Calculated properties

AlBiO4 in P3221, No. 154; SevenNet-l3i5+D3(BJ) (machine-learned potential); formation energy: -1.50 eV per atom
SiGe in P3m1, No. 156, -1% uniaxial strain along [1-100]; GFN1-xTB (tight binding); volume: 23.1 Å³ per atom
luzonite-type In3GaAs4 in P-43m, No. 215; HSEsol; calculated band gap: 0.69 eV; vs measured: In3GaAs4 (alloy, F-43m): band gap 0.57 eV (13 K, photoluminescence)
Au8S in Immm, No. 71, started as Imm2; PET-OMAD-S (machine-learned potential); energy relative to the Immm structure: 0.000 meV/atom
AlInGa6Sb8 in F-43m, No. 216, +2% biaxial strain in the (110) plane; r2SCAN meta-GGA; energy relative to the unstrained cell: 7.966 meV/atom; mean in-plane stress, positive in tension: 2.133 GPa
NbAs in I41md, No. 109, +1% biaxial strain in the (110) plane; PW91; energy relative to the unstrained cell: 3.723 meV/atom; mean in-plane stress, positive in tension: 3.532 GPa
FeCr2Se4 in Fd-3m, No. 227; DFT (PBEsol) (remark: doubtful: the cell's symmetry or starting geometry may have kept it from a lower structure); calculated band gap: 0.00 eV
NbWO4 in Cmmm, No. 65, -2.4% uniaxial strain along [100]; r2SCAN meta-GGA; volume: 11.3 Å³ per atom